| compound | space group | system | functional | remark | result | experiment |
|---|---|---|---|---|---|---|
| Ba2ScTaS6 (11-20) | R-3, no. 148 | 14.1 Å film | GGA-PBE | - | electron affinity 4.91 eV | - |
| In4GaAs5 | Imm2 | (100) surface, 4.3 Å film | GGA-PBEsol | - | electron affinity 3.55 eV | - |
| Ta2WMo | Immm | - | WC | - | density of states within about 0.2 eV of the Fermi level 0.689 states/eV per atom; mean Fermi velocity 6.045 10⁵ m/s | - |
| CuSc | Cmcm | - | PET-OMAD-S (machine-learned potential) | - | volume 17.0 Å³/atom | CuSc (Pm-3m): volume 17.26 Å³/atom (diffraction) |
| ordered PtGe0.5Si0.5 | Pmma, no. 51 | - | PET-MAD-S 1.6 (machine-learned potential) | - | bulk modulus 155 GPa | - |
| V2CB | - | (110) slab, about 8 Å thick ({100} on the underlying cubic axes) | DFT-LDA | - | computed band gap 0.00 eV | - |
| SnSe2 | - | neutral V_Sn in a sheet, under +1.5% of biaxial strain in its plane, 36-atom cell | HSE | - | electron affinity 5.12 eV | - |
| Li2WO4 | Fd-3m, no. 227 | Ta_W, 1 in 4 | GGA-PBEsol | - | lattice constant a 8.448 Å; mean distance from the doped site to its 4 nearest neighbours 1.861 Å; change in volume per atom 0.398 % | - |
| Hf2TiSi3C6 | P31m | - | vdW-DF-cx | - | energy of formation -0.11 eV/atom | - |
| GeSi2 | Cm | Ga substituting for Si (site 8 of 8), 1 in 16 | GGA-PBEsol | - | lattice constant a 20.35 Å; lattice constant b 3.907 Å; lattice constant c 6.772 Å; mean distance from the doped site to its 4 nearest neighbours 2.407 Å; change in volume per atom 0.712 % | - |
| ordered NbAs0.5P0.5 | P1, no. 1 | Ti_Nb (site 2 of 4), 1 in 12 | r²SCAN | - | substitution energy -0.01 eV | - |
| W2SSe2Te | Cm, no. 8 | two-dimensional structure, 1 layer | r2SCAN+D3(BJ) | - | hole mass (harmonic mean over directions) 0.475 m_e | - |
| Zr3SiO8 | P-43m, no. 215 | neutral V_Zr, 48-atom cell | r²SCAN | - | mean outward shift of the defect site's first shell of neighbours -0.015 Å; largest shift of a host atom 0.276 Å | - |
| C49-TiSi2 (0 0 1) | - | 8.9 Å film | DFT-LDA | doubtful: it includes the strain energy of another functional's geometry | surface energy 1.95 J/m2 | - |
| TiCuAl3 | P3m1, no. 156 | - | EAM (force field) | without LO-TO splitting | top optical phonon 282 cm-1 | - |
| CoPtSi2 (0 0 1) | P21, no. 4 | 4.7 Å film | RPBE | doubtful | density of states within about 0.2 eV of the Fermi level 0.535 states/eV per atom | - |
| TaCoW2 | F-43m, no. 216 | neutral V_Ta, 32-atom cell, from the pure elements | GGA-PBEsol | not the ground state | defect formation energy 2.89 eV | - |
| CuAlGe2P4 | I-4, no. 82 | Si_Al, 1 in 4 | GGA-PBEsol | doubtful: it includes the strain energy of another functional's geometry | substitution energy 1.22 eV | - |
| HfSnO4 (1 0 0) | Cmmm, no. 65 | 13.7 Å film | HSE06@PBE | - | computed smallest direct gap 3.086 eV | - |
| GaAl3N2P2 | Pm, no. 6 | - | GGA-PBEsol | - | computed widest gap near the Fermi level 0.572 eV; computed gap between filled and empty levels 0.572 eV | - |
| Mg2ZnO3 | Immm | (001) surface, 4.5 Å film | HSE06@PBE | - | computed band gap 2.01 eV | - |
| BaSrZrTiO6 | F-43m, no. 216 | - | SCAN | doubtful: it includes the strain energy of another functional's geometry | energy of mixing from Ba2ZrTiO6 and Sr2ZrTiO6 in the Fm-3m structure 5.701 meV/atom | - |
| GeP | C2/m | - | HSE06@PBE | - | computed band gap 0.74 eV | band gap 0.9 eV |
| TiPdSi2 | Pmc21 | neutral Si vacancy (next to 3 Pd, 2 Si and 4 Ti), 32-atom cell | GGA-PBEsol | - | mean outward shift of the defect site's first shell of neighbours -0.054 Å; largest shift of a host atom 0.358 Å | - |